Calculated properties

- CaRu2SiP in I4mm, No. 107: mBEEF theoretical band gap 0.0 eV
- Sc2In2S in R-3m, -1.5% uniaxial strain along [11-20], other dimensions held: DFT-HSE06 theoretical band gap 0.0 eV
- MgLi2SiTe4 in I-42m: r²SCAN0 theoretical band gap 3.1 eV
- delafossite PdCoO2 in R-3m, +1% uniaxial strain along [0001]: DFT-HSE06 theoretical band gap 0.0 eV [measured: unstrained PdCoO2 (delafossite, R-3m): band gap = 0 eV (metallic, no gap)]
- Ca2Ga3 in Immm, on the lattice of Ca2Al3: HISS theoretical band gap 0.0 eV
- RbOsF6 in R-3m, No. 166: DFT-HSE06 theoretical band gap 3.7 eV
- MgZn4Se5 in I-4m2, No. 119: LDA+U theoretical band gap 1.6 eV
- AlGa2P2Sb in Cm, No. 8: DFT-r2SCAN theoretical band gap 1.1 eV